{"compound": "InGa2PSb2", "space_group": "Imm2", "system": "(010) surface, 8.6 Å film", "method": "PBE+D3", "remark": "doubtful: it includes the strain energy of another functional's geometry", "surface energy [J/m2]": 0.67}
{"compound": "Sn₂ZnNi", "space_group": "P3̄m1", "system": "(101̄0) surface, 7.2 Å slab", "method": "LDA", "DOS within ~0.2 eV of EF [states/eV per atom]": 0.653}
{"compound": "cooperite (PtS)", "method": "MACE-MPA-0 (machine-learned potential)", "GH [GPa]": 27.07, "Young's modulus E in the Hill approximation [GPa]": 75.56, "stiffness matrix element C11 [GPa]": 160.6, "stiffness matrix element C12 [GPa]": 58.71, "stiffness matrix element C13 [GPa]": 116.4, "stiffness matrix element C33 [GPa]": 280.6}
{"compound": "NiAs-type SnPt", "space_group": "P6₃/mmc", "measured": "formation enthalpy = -0.6071 eV/atom (298 K, direct calorimetry)", "method": "PBEsol", "E_form [eV atom⁻¹]": -0.60}